DFT results

HfZrO4 [P-4m2], +3% uniaxial strain along [110] by GGA-PBEsol → cell parameter a 3.610 Å, unit-cell edge length c 5.137 Å, density ρ 8.281 g/cc, mean NN distance 2.076 Å, shortest Zr nearest-neighbour distance 2.082 Å, maximum first-shell bond length around zirconium 2.082 Å
InCu7O4 [P2/m], at 8 GPa by GGA-PBEsol (remark: doubtful) → cell parameter a 3.745 Å, length of lattice vector b 5.542 Å, unit-cell edge length c 7.236 Å, density ρ 7.061 g/cc, mean NN distance 1.877 Å, shortest O nearest-neighbour distance 1.827 Å
B1 Co4 Gd1 [P6/mmm, No. 191] by PBE+U → cell parameter a 5.043 Å, unit-cell edge length c 6.824 Å [measured: a = 5.034, c = 6.879 Å]
Bi1 K2 O6 Sb1 [Fm-3m, No. 225], at 9 GPa by GGA-PBE → cell parameter a 8.119 Å, density ρ 6.268 g/cc, mean NN distance 2.165 Å, avg. NN distance at the Bi site (6 neighbors) 2.084 Å
InTe [R3m], +1.2% biaxial strain in the (0001) plane by PBE+D3(BJ) → cell parameter a 4.360 Å, unit-cell edge length c 25.70 Å, density ρ 5.708 g/cc, mean NN distance 2.823 Å, shortest Te nearest-neighbour distance 2.862 Å, maximum first-shell bond length around tellurium 2.866 Å [measured: unstrained InTe (I4/mcm): density = 6.29 g/cm³ (298 K)]
S4 Sn1 V1, freestanding sheet by GGA-PBE → cell parameter a 3.470 Å, length of lattice vector b 6.293 Å, mean NN distance 2.425 Å, out-of-plane distance between the outermost atoms 2.872 Å
S5 Se1 Sn3 [P3m1, No. 156], -1.5% biaxial strain in the (0001) plane by PBE+D3(BJ) → cell parameter a 3.640 Å, unit-cell edge length c 17.74 Å, density ρ 4.855 g/cc, mean NN distance 2.587 Å, shortest S nearest-neighbour distance 2.574 Å, maximum first-shell bond length around sulfur 2.579 Å
Cl6 Li2 Na1 Rb1 [Pmm2, No. 25] by GGA-PBEsol → cell parameter a 4.815 Å, length of lattice vector b 10.29 Å, unit-cell edge length c 4.675 Å, density ρ 2.401 g/cc, mean NN distance 2.601 Å, shortest Rb nearest-neighbour distance 3.320 Å
Ga2 In1 O6 Sc1 [P-3m1, No. 164], +1% biaxial strain in the (0001) plane by GGA-PBEsol → cell parameter a 3.344 Å, unit-cell edge length c 11.77 Å, density ρ 5.762 g/cc, mean NN distance 1.985 Å, shortest O nearest-neighbour distance 1.931 Å, maximum first-shell bond length around oxygen 2.196 Å
Eu1 In2 Pt4 Tl2 [P6₃/mmc, No. 194] by PBE+U → cell parameter a 4.690 Å, unit-cell edge length c 20.92 Å
Al1 As3 B1 Ga1 [P3m1, No. 156], +1.6% biaxial strain in the (0001) plane by GGA-PBE → cell parameter a 3.901 Å, unit-cell edge length c 9.496 Å, density ρ 4.409 g/cc, mean NN distance 2.301 Å, shortest Al nearest-neighbour distance 2.430 Å, maximum first-shell bond length around aluminum 2.463 Å
rhombohedral BiFeO3 [R3c], at 4 GPa by r²SCAN → cell parameter a 5.534 Å, unit-cell edge length c 13.60 Å, density ρ 8.642 g/cc, mean NN distance 2.012 Å, shortest Bi nearest-neighbour distance 2.304 Å, maximum first-shell bond length around bismuth 2.447 Å [measured: BiFeO3 (R3c) at ambient pressure: density = 8.37 g/cm³; BiFeO3 (rhombohedral perovskite, R3c) at ambient pressure: a = 5.581, c = 13.876 Å (powder, calcined at 800 C, multiphase sample, XRD Rietveld)]
Li2 Ni1 S4 Ti1 [P2/m, No. 10], -1% uniaxial strain along [001] by GGA-PBEsol → cell parameter a 5.949 Å, length of lattice vector b 3.379 Å, unit-cell edge length c 6.011 Å, density ρ 3.421 g/cc, mean NN distance 2.378 Å, shortest Li nearest-neighbour distance 2.485 Å
Se [Pm-3m, No. 221], started as Pm-3m by PBE+D3(BJ) → cell parameter a 2.791 Å, density ρ 6.029 g/cc, mean NN distance 2.791 Å, shortest Se–X distance (X any atom) 2.791 Å [measured: Se (phase not stated): density = 4.79 g/cm³ (at STP)]
B2 Co1 Fe1 [P2₁/m, No. 11] by GGA-PBEsol → cell parameter a 3.921 Å, length of lattice vector b 3.003 Å, unit-cell edge length c 5.182 Å, density ρ 7.425 g/cc, mean NN distance 1.950 Å, lattice angle β of the conventional cell 90.65 degrees
Te2 V1, freestanding sheet by GGA-PBE → cell parameter a 3.605 Å, mean NN distance 2.708 Å, out-of-plane distance between the outermost atoms 3.465 Å, shortest Te nearest-neighbour distance 2.708 Å, maximum first-shell bond length around tellurium 2.708 Å
Pt3 Se10 Ti2 [P-3m1, No. 164] by PBE+D3(BJ) → cell parameter a 3.676 Å, unit-cell edge length c 26.36 Å, density ρ 7.918 g/cc, mean NN distance 2.535 Å
ZnFeSe2 [P-4m2], +2% uniaxial strain along [001] by rev-vdW-DF2 → cell parameter a 3.952 Å, unit-cell edge length c 5.483 Å, density ρ 5.412 g/cc, mean NN distance 2.483 Å, shortest Se nearest-neighbour distance 2.483 Å, maximum first-shell bond length around selenium 2.483 Å
Fe4 Pd1 Pt3 [Cmmm, No. 65], +0.5% biaxial strain in the (010) plane by GGA-PBE → cell parameter a 5.473 Å, length of lattice vector b 10.85 Å, unit-cell edge length c 3.784 Å, density ρ 13.52 g/cc, mean NN distance 2.699 Å, shortest Pd nearest-neighbour distance 2.706 Å
Fe5 P5 Sr4 [Cmcm, No. 63] by GGA-PBE → cell parameter a 3.903 Å, length of lattice vector b 33.05 Å, unit-cell edge length c 8.484 Å
B20 MnSi, +1% biaxial strain in the (111) plane by GGA-PBE → cell parameter a 4.540 Å, density ρ 5.895 g/cc, mean NN distance 2.289 Å, shortest Si nearest-neighbour distance 2.271 Å, maximum first-shell bond length around silicon 2.829 Å, strain perpendicular to the (111) plane -0.560 % [measured: unstrained MnSi (P213): density = 5.9 g/cm³ (given as specific gravity); unstrained MnSi (cubic, P213): a = 4.557 Å]
Ge10 Mn1 V8 Y3 [Cm, No. 8] by GGA-PBE → cell parameter a 18.70 Å, length of lattice vector b 5.234 Å, unit-cell edge length c 7.966 Å, lattice angle β of the conventional cell 115.0 degrees
Cu2 In1 O4 Sc1 [P2/m, No. 10] by GGA-PBE → cell parameter a 5.747 Å, length of lattice vector b 3.303 Å, unit-cell edge length c 6.085 Å, density ρ 5.303 g/cc, mean NN distance 1.929 Å, lattice angle β of the conventional cell 108.0 degrees
Se7 Te1 W4 [Pm, No. 6], +1.6% biaxial strain in the (001) plane by r2SCAN+D3(BJ) → cell parameter a 5.850 Å, length of lattice vector b 3.381 Å, unit-cell edge length c 13.18 Å, density ρ 9.020 g/cc, mean NN distance 2.556 Å, shortest Te nearest-neighbour distance 2.710 Å
Fe2 Pd1 Pt1 [Pmm2, No. 25], spins ferromagnetic by GGA-PBEsol → cell parameter a 3.769 Å, length of lattice vector b 3.774 Å, unit-cell edge length c 11.20 Å, density ρ 12.92 g/cc, mean NN distance 2.625 Å
As2 Ga3 P1 [P3m1, No. 156], +0.75% biaxial strain in the (0001) plane by GGA-PBE → cell parameter a 4.035 Å, unit-cell edge length c 9.780 Å, density ρ 4.695 g/cc, mean NN distance 2.442 Å, shortest Ga nearest-neighbour distance 2.389 Å, maximum first-shell bond length around gallium 2.487 Å
Al3 As8 B5 [Pm, No. 6], at 6 GPa by rev-vdW-DF2 → cell parameter a 8.346 Å, length of lattice vector b 3.421 Å, unit-cell edge length c 8.795 Å, density ρ 4.862 g/cc, mean NN distance 2.051 Å, shortest B nearest-neighbour distance 1.707 Å
Pd1 Rh1 [P4/mmm, No. 123] by GGA-PBEsol → cell parameter a 2.714 Å, unit-cell edge length c 3.801 Å, density ρ 12.41 g/cc, mean NN distance 2.701 Å, shortest Rh nearest-neighbour distance 2.701 Å, maximum first-shell bond length around rhodium 2.714 Å
Hf1 O8 Ti3 [Cm, No. 8] by GGA-PBE → cell parameter a 12.65 Å, length of lattice vector b 3.859 Å, unit-cell edge length c 8.842 Å, density ρ 4.840 g/cc, mean NN distance 1.868 Å, lattice angle β of the conventional cell 134.3 degrees
B3 Si1 V1 [P2₁/c, No. 14] by GGA-PBE → cell parameter a 6.016 Å, length of lattice vector b 5.887 Å, unit-cell edge length c 5.936 Å, lattice angle β of the conventional cell 117.3 degrees
Ir1 Li1 [P-6m2, No. 187] by GGA-PBEsol → cell parameter a 2.638 Å, unit-cell edge length c 4.363 Å, density ρ 12.58 g/cc, mean NN distance 2.638 Å [measured: a = 2.65, c = 4.399 Å (hexagonal, isostructural to LiRh (P-6m2), powder XRD)]
Cl1 Ni2 P1 [P-4m2, No. 115] by GGA-PBE → cell parameter a 3.110 Å, unit-cell edge length c 6.592 Å, density ρ 4.787 g/cc, mean NN distance 2.216 Å